We ran rev-vdW-DF2 on a neutral sulfur-site vacancy (V_S) (site 6 of 7) in Mo4S7Te (No. 8) (relative to the pure elements, supercell of 24 atoms) and found that its defect formation energy is 3.17 eV.
We ran HSE06 on Y2OsNiSi3Ge (Pm) and found that its atomic volume is 17.4 Å^3/atom.
When the (0 0 1) facet of Sc3Se2S (No. 71) (5.7 Å thick film) is calculated with HSE06 (remark: doubtful: it includes the strain energy of another functional's geometry), the γ_surf is 0.71 J/m².
We ran HSE06 on the (110) surface of Au3In2Bi2 (C2/m) (8.1 Å film) (remark: doubtful: the cells may differ in a second way, such as a distortion that only some of them made, so their differences needn't come from the stated change) and found that its WF is 4.17 eV.
When N substituting for O (site 1 of 3) in SnGa2O4 (Ama2) (1 in 24) is calculated with WC (remark: doubtful: it includes the strain energy of another functional's geometry), the ΔE_sub is 3.80 eV.
When Hg2Cd6PS7 (No. 44) (dopants far apart) is calculated with MACE-MPA-0 (machine-learned potential), the pair interaction energy (negative = attractive) is -0.259 eV.
We ran rev-vdW-DF2 on the (110) surface of PbHfO3 (C2/m) (11.2 Å film) and found that its E_vac − E_CBM is 2.49 eV.
We ran r2SCAN+rVV10 on bismuth incorporated on the selenium sublattice (Bi_Se) (site 1 of 3) in Zn5Be2S4Se3 (No. 160) (site fraction 1/9) (remark: doubtful: it includes the strain energy of another functional's geometry) and found that its ΔE_sub is 3.71 eV.
When zinc incorporated on the indium sublattice (Zn_In) (site 1 of 2) in AlIn3P4 (No. 121) (site fraction 1/12) is calculated with HSE06, the computed widest band gap in the vicinity of the Fermi level is 2.034 eV and the computed ε(lowest unoccupied) − ε(highest occupied) is 0.000 eV. In the lab, AlIn3P4 (alloy, P63mc) shows a band gap of 2.05 eV (nanostructure, 300 K, cathodoluminescence).
When a neutral palladium-site vacancy (V_Pd) (14-fold site) in Ga4Pd8Y (No. 12) (periodic cell with 26 atoms) is calculated with PBEsol, the density of electronic states g(E) within roughly 0.4 eV on either side of the Fermi level is 0.419 states/eV per atom.
We ran r2SCAN on magnesium incorporated on the titanium sublattice (Mg_Ti) in corundum-type titanium sesquioxide (No. 167) (site fraction 1/16) and found that its density of electronic states g(E) within roughly 0.4 eV on either side of the Fermi level is 0.420 states/eV per atom.
We ran LDA on a two-dimensional (2D) nanosheet of Ta2MnS6 (No. 12) (1-layer) and found that its density of electronic states g(E) within roughly 0.2 eV on either side of the Fermi level is 0.336 states/eV per atom, its spin polarization near EF is -57.59 % and its maximum spin magnetic moment on a single atom is 1.449 Bohr magnetons.
We ran PBEsol+DMFT on the (0001) facet of Al4Ir2Mn (No. 166) (13.4 Å thick film) and found that its largest long-lived d-shell local moment in the paramagnetic state is 3.146 Bohr magnetons and its maximum equal-time d-shell moment is 3.357 Bohr magnetons.
When a neutral silver-site vacancy (V_Ag) (site 1 of 7) in SnGaAg14 (No. 38) (relative to the pure elements, supercell of 32 atoms) is calculated with HSE06 (remark: doubtful: it includes the strain energy of another functional's geometry), the defect formation energy is 0.92 eV.
When a slab cut parallel to the (110) plane of Zn2Ni3La (film thickness ~12 Å, plane indexed on the ordered lattice, Co replacing the outermost Ni atoms) is calculated with HSE06, the computed energy band gap is 0.00 eV.
We ran PBEsol on Ag3Ga2AlSeS5 (P1) and found that its formation energy from the elements is -0.57 eV atom⁻¹.